crystal	symmetry	case	experimental value	theory	remark	result
ZnAl4P4S	R3m, No. 160	-	-	vdW-DF-C09	-	harmonic mean of the directional hole effective masses 0.444 m_0
ordered Ga0.5Al1.5NAs	Cm, No. 8	-	-	hybrid DFT (HSE06)	doubtful	calculated min. direct gap 0.631 eV
Mg2PtAg	Cmmm, No. 65	-	-	DFT (r2SCAN)	-	ρ 8.824 g cm⁻³; mean distance to the closest neighbouring atom 2.784 angstrom; a-axis lattice constant 6.585 angstrom; lattice constant b 6.588 angstrom; c lattice constant 3.050 angstrom; mean distance between the silver site and the 12 closest atoms 2.913 angstrom
MgNb2S6	C2/m, No. 12	-	-	MACE-MPA-0 (machine-learned potential)	doubtful: it relaxed to a cell whose proportions differ from the given one's by over 8%	bulk modulus B 21 GPa
HfVGe	P4/nmm	-	-	DFT (r2SCAN)	-	calculated band gap 0.00 eV
InPO4	F-43m, No. 216	-	-	rSCAN	-	formation energy from the elements -2.12 eV per atom
LaYCN2O2	P3m1, No. 156	pressure: 5 GPa	-	DFT-LDA	-	calculated band gap 3.67 eV
AlIrZn2	I-4m2, No. 119	-	-	r²SCAN-L	-	density of electronic states g(E) within roughly 0.2 eV on either side of the Fermi level 0.309 states/eV per atom; mean carrier speed at the Fermi energy 6.040 10⁵ m/s
NbMoN	P31m, No. 157	-	-	DFT (PBEsol)	-	elastic stiffness constant C33 409.3 GPa; elastic stiffness constant C44 158.6 GPa; Voigt-Reuss-Hill Poisson ratio ν_VRH 0.306; v_L (polycrystal) 7.250 km/s; shear sound speed (polycrystalline) 3.833 km/s; θ_D^el 548.4 K
Ca3Ga2P4	C2/c, No. 15	-	-	DFT (PBEsol)	-	atomic volume 21.7 Å3/atom
Ta2NiIrPt2Zn2	C222, No. 21	(001) plane strained biaxially by -0.8%	-	SOGGA	-	atomic volume 14.2 Å3/atom
KMg4SbBi2	P4/mmm, No. 123	+0.8% strain applied along the [001] axis	-	PBEsol+D3(BJ)	-	total energy per atom referenced to zero strain 0.258 meV atom⁻¹; uniaxial stress (tension positive) 0.360 GPa
ScAlF6	R-3	-	-	HSE06+BSE	-	ground-state direct-exciton binding energy 3.091 eV; lowest bright exciton energy 6.927 eV; BSE refractive index at 589 nm 1.458
AlNbO4	F-43m, No. 216	-	-	DFT (r2SCAN)	-	lowest optical phonon frequency at Γ (imaginary shown as negative) 43.21 cm⁻¹; ε_∞ (isotropic average) 2.224; n_avg (long-wavelength limit, mean over directions) 1.491; signed birefringence (n_ε − n_ω) 0.000
Li2SnSe3	Imm2	-	-	hybrid DFT (HSE06)	-	calculated min. direct gap 1.975 eV
InGa3S4	Pm	-	-	DFT (PBEsol)	-	ρ 4.524 g cm⁻³; lattice constant b 3.703 angstrom; β (conventional cell) 91.06 degrees; mean separation ⟨d⟩ between indium and its 4 closest neighbors 2.551 angstrom
CsSrH2F	P4/mmm, No. 123	pressure: 1.5 GPa	-	DFT-LDA	-	lowest optical phonon frequency at Γ (imaginary shown as negative) 26.32 cm⁻¹; ε_∞ (isotropic average) 3.272; n_avg (long-wavelength limit, mean over directions) 1.809; signed birefringence (n_ε − n_ω) -0.004
ordered GdNiSi2.5Ge0.5	Amm2, No. 38	-	-	optB88-vdW+U	-	net spin moment 1.41 μ_B/atom
InAl3P2SbAs	Amm2	-	-	SG4	without LO-TO splitting	ω_max(Γ) 394 cm⁻¹
TiW2NbSi4	Pmm2	-	-	PET-OMat-S (machine-learned potential)	-	atomic volume 15.2 Å3/atom
AlN	Fm-3m, No. 225	(110) plane strained biaxially by -1%	AlN (F-43m): smallest direct gap 5.93 eV (film, spectroscopic ellipsometry)	DFT-LDA	-	calculated min. direct gap 6.142 eV
LuRu3B	Pm-3m, No. 221	-	-	DFT-LDA	without LO-TO splitting	ω_max(Γ) 620 cm⁻¹
MgMoRu2	P4/mmm	-	-	DFT (PBEsol)	-	density of electronic states g(E) within roughly 0.2 eV on either side of the Fermi level 0.515 states/eV per atom; mean carrier speed at the Fermi energy 3.876 10⁵ m/s; G_Hill 92.32 GPa; Young's modulus (Voigt–Reuss–Hill average) 237.3 GPa; elastic stiffness constant C11 303.0 GPa; elastic stiffness constant C12 169.0 GPa
W2NbSi6	Fmmm	-	-	DFT (PBEsol)	-	ρ(300 K) 17.0 μΩ cm